Within HSE06, Mg4Zn3Ga in No. 123 is found to have a calculated energy band gap of 0.0 eV.

CuAlGe2O6 in No. 146 (at 8 GPa) was studied in HSE06, where its calculated energy band gap equals 2.1 eV.

ZnCd3SSe2Te in P1 was studied in PBEsol, where its calculated energy band gap equals 0.6 eV.

VPtGa2 in P4/mmm was studied in HSE06, where its calculated energy band gap equals 0.0 eV.

Within HSE06, La4Ga2O in I4/mmm is found to have a calculated energy band gap of 0.0 eV.

Within GW (G0W0@LDA), Mg2Si2P3Sb in C2 (on the lattice of Mg2Si2P3As) is found to have a calculated energy band gap of 1.4 eV.

Ni7Al in No. 139 (+1.5% biaxial strain in the (100) plane, other dimensions held) was studied in HSE06, where its calculated energy band gap equals 0.0 eV.

Within HSE06, NbMo2C in No. 63 is found to have a calculated energy band gap of 0.0 eV.

MgPb5SSe5 in No. 10 (+3% biaxial strain in the (001) plane) was studied in WC, where its calculated energy band gap equals 0.3 eV.

Within LDA, Ga3AlP3N in No. 25 is found to have a calculated energy band gap of 0.0 eV.

Within optB88-vdW, Rb2TeBr4 in No. 139 is found to have a calculated energy band gap of 1.6 eV.

Within GAM, VMoN in No. 74 is found to have a calculated energy band gap of 0.0 eV.

Mg4LaY in F-43m (-3% biaxial strain in the (110) plane) was studied in HSE06, where its calculated energy band gap equals 0.0 eV.

Mg3N2 in P63/mmc (+1% biaxial strain in the (0001) plane) was studied in optB88-vdW, where its calculated energy band gap equals 1.2 eV. Experiment gives unstrained Mg3N2 (Ia-3) a band gap of 2.8 eV.

In5Al2P7 in No. 160 was studied in CAM-B3LYP, where its calculated energy band gap equals 4.4 eV.

Within r2SCAN, Zr4CO in No. 10 is found to have a calculated energy band gap of 0.0 eV.

TiPt2S3Se3 in No. 8 (-0.75% biaxial strain in the (001) plane) was studied in PBEsol+DMFT, where its calculated energy band gap equals 0.6 eV.

Within HSE06, Cd3Hg2Zn2Te7 in No. 160 is found to have a calculated energy band gap of 0.9 eV.

CdIn2GeN4 in No. 121 was studied in HSE06, where its calculated energy band gap equals 1.2 eV.

Within DSH, CsRb2KS2 in No. 115 (+1.2% uniaxial strain along [100]) is found to have a calculated energy band gap of 4.4 eV.

Within HSE06, SrHfF6 in Fm-3m is found to have a calculated energy band gap of 9.3 eV.

Within HSE06, GePb2Te3 in No. 164 is found to have a calculated energy band gap of 1.0 eV.

Within HSE06+D3(BJ), Sr2Ca2IBr7 in No. 8 is found to have a calculated energy band gap of 5.2 eV.

Cu6SnWSe4S4 in No. 44 (+0.8% biaxial strain in the (010) plane) was studied in LDA, where its calculated energy band gap equals 0.2 eV.